| Formula | Space group | System | Method | Remark | Result | experiment |
|---|---|---|---|---|---|---|
| zinc-blende ZnS | F-43m | +0.5% biaxial strain in the (001) plane | GGA-PBEsol | - | density ρ 4.199 g cm⁻³; mean NN distance 2.322 Å; smallest first-neighbour distance of zinc 2.322 Å; longest Zn bond length in the first coordination shell 2.322 Å; strain perpendicular to the (001) plane -0.612 % | unstrained ZnS (zinc blende, F-43m): density 4.1 g/cm³ (average for mineral) |
| BiAlO<sub>3</sub> | R32 | - | GGA-PBE | - | lowest zone-center optical phonon frequency (negative if imaginary) 72.44 1/cm | - |
| WReTe4 | P-6m2 | - | rev-vdW-DF2 | - | density of states N(E) averaged over approximately E<sub>F</sub> ± 0.2 eV 0.577 states/eV per atom; spin polarization near the Fermi level 16.68 %; largest local spin magnetic moment μ<sub>spin</sub> 0.384 μ_B | - |
| LaGdV2O6 | P4/mmm | - | MACE-MPA-0 (machine-learned potential) | not the ground state | cell volume per atom 12.2 Å³ per atom | - |
| cesium sodium yttrium chloride (Cs<sub>2</sub>NaYCl<sub>6</sub>) | Fm-3m | - | GGA-PBE | - | density ρ 3.030 g cm⁻³; mean NN distance 2.900 Å; unit-cell edge length a 10.90 Å; mean bond length between the Y site and its 6 nearest neighbours 2.640 Å | a = 10.732 Å (elpasolite (cubic K2NaAlF6 type), powder X-ray diffraction) |
| CaIn<sub>2</sub> | P6<sub>3</sub>/mmc | biaxial ε<sub>∥</sub> = +0.5%, (10-10) plane | PET-OMat-S (machine-learned potential) | - | ΔE vs. the undeformed cell 0.303 meV atom⁻¹; average in-plane stress (tensile positive) 0.349 GPa | - |
| Ge<sub>2</sub>CO<sub>6</sub> | C222 | - | GGA-PBEsol | - | formation energy from the elements -1.34 eV atom⁻¹ | - |
| Ni6GaSi | P4/mmm | -1% uniaxial strain along [110] | SevenNet-l3i5 (machine-learned potential) | - | ΔE vs. the undeformed cell 0.750 meV atom⁻¹; uniaxial stress (tension positive) -2.168 GPa | - |
| w-boron nitride | - | uniaxial [1-100] strain of +2%, laterally clamped | GFN1-xTB (tight binding) | - | ΔE vs. the undeformed cell 6.439 meV atom⁻¹; uniaxial stress (tension positive) 17.16 GPa | - |
| antimony trisulfide (Sb<sub>2</sub>S<sub>3</sub>) | R-3m | ε<sub>biax</sub> = -1.5% in the (0001) plane, all other strains zero | LDA (VWN) | doubtful: it includes the strain energy of another functional's geometry | ΔE vs. the undeformed cell -2.746 meV atom⁻¹ | - |
| Pd<sub>3</sub>Al | Pm-3m | - | GGA-PBEsol | - | density of states N(E) averaged over approximately E<sub>F</sub> ± 0.2 eV 0.780 states/eV per atom; average Fermi velocity 3.547 10⁵ m/s | - |
| InGa<sub>2</sub>N<sub>3</sub> | P3m1 | biaxial ε<sub>∥</sub> = +2%, (0001) plane | PET-OMAD-S+D3(BJ) (machine-learned potential) | - | ΔE vs. the undeformed cell 9.869 meV atom⁻¹; average in-plane stress (tensile positive) 6.141 GPa | - |
| SrCaCo<sub>2</sub>O<sub>5</sub> | Pmmm | ε<sub>biax</sub> = -2.4% in the (001) plane, all other strains zero | GGA-PBEsol | - | mean NN distance 1.954 Å; smallest first-neighbour distance of oxygen 1.748 Å; longest O bond length in the first coordination shell 1.969 Å | - |
| MnCu<sub>2</sub>P | I4<sub>1</sub>/amd | - | GGA-PBE | - | formation energy from the elements -0.20 eV atom⁻¹ | - |
| ScRuGa<sub>2</sub> | Fm-3m | - | r2SCAN+SOC | - | density of states N(E) averaged over approximately E<sub>F</sub> ± 0.2 eV 0.400 states/eV per atom; average Fermi velocity 5.680 10⁵ m/s | - |
| ordered In<sub>0.25</sub>Ga<sub>0.75</sub>N | Cm | - | DFT-LDA | - | direction-averaged hole mass m<sub>h</sub> (harmonic mean) 0.307 m_e | - |
| FeCr<sub>3</sub>S<sub>8</sub> | R-3 | - | MACE-MPA-0 (machine-learned potential) | without LO-TO splitting | highest-frequency Γ mode without LO–TO splitting 328 1/cm | - |
| YPSe<sub>2</sub>Te<sub>2</sub> | P-6m2 | - | r2SCAN+SOC | doubtful: it includes the strain energy of another functional's geometry | formation energy from the elements -0.52 eV atom⁻¹ | - |
| AgCuAl2 | Pmm2 | - | LAK | doubtful: it includes the strain energy of another functional's geometry | formation energy from the elements 0.02 eV atom⁻¹ | - |
| SbMnO<sub>3</sub> | P6<sub>3</sub>/mmc | - | GGA-PBEsol | doubtful | lattice constant c 11.60 Å | - |
| ordered Sn<sub>0.2</sub>Si<sub>0.8</sub>C | R3m | +1.6% [0001] uniaxial strain | GGA-PBE | - | direction-averaged hole mass m<sub>h</sub> (harmonic mean) 0.597 m_e; ΔE vs. the undeformed cell 4.142 meV atom⁻¹; uniaxial stress (tension positive) 7.180 GPa | - |
| Cs4V2S5 | Cm | - | HSE | - | largest local spin magnetic moment μ<sub>spin</sub> 1.593 μ_B | - |
| Sn<sub>2</sub>ZnS<sub>2</sub>Se | Imm2 | - | GGA-PBEsol | - | density of states N(E) averaged over approximately E<sub>F</sub> ± 0.2 eV 0.156 states/eV per atom | - |
| CrFe<sub>2</sub>As<sub>6</sub> | P2/m | - | GGA-PBE | - | unit-cell edge length a 5.388 Å; b-axis length 2.898 Å; lattice constant c 18.35 Å; ∠(a, c) of the conventional cell 90.10 degrees | - |
| TaZr<sub>2</sub>CN<sub>2</sub> | P3m1 | at 6 GPa | PET-OMat-S (machine-learned potential) | - | cell volume per atom 11.6 Å³ per atom | - |
| CsYCdSe<sub>3</sub> | Cmcm | biaxial ε<sub>∥</sub> = -2%, (010) plane | GGA-PBE | - | cell volume per atom 32.0 Å³ per atom | unstrained CsYCdSe3 (Cmcm): volume 30.91 Å³/atom (153 K, diffraction) |
| beta-Cu2P2O7 | C2/m | - | revTPSS | not the ground state | net magnetic moment μ 0.18 μB/atom | - |
| θ-alumina | - | - | GGA-PBEsol | - | lowest zone-center optical phonon frequency (negative if imaginary) 185.7 1/cm; ⟨ε<sub>∞</sub>⟩ 3.191 | Al2O3 (R-3c): electronic permittivity 3.1 (single crystal, 300 K) |
| wurtzite cadmium sulfide | - | biaxial ε<sub>∥</sub> = -0.75%, (0001) plane | GGA-PBE | - | cell volume per atom 25.9 Å³ per atom | unstrained CdS (P63mc): volume 25.12 Å³/atom (diffraction) |
| germanium monosulfide (GeS) | - | 2D form | GLLB-SC | - | direction-averaged hole mass m<sub>h</sub> (harmonic mean) 0.202 m_e | - |
| ZrMoO<sub>5</sub> | Pm | biaxial ε<sub>∥</sub> = -1%, (010) plane | GGA-PBE | - | longest Mo bond length in the first coordination shell 2.187 Å; strain perpendicular to the (010) plane 0.179 % | - |
| InGa<sub>4</sub>AlAs<sub>6</sub> | R3 | - | PET-OMat-S+D3(BJ) (machine-learned potential) | - | formation energy from the elements -0.28 eV atom⁻¹ | - |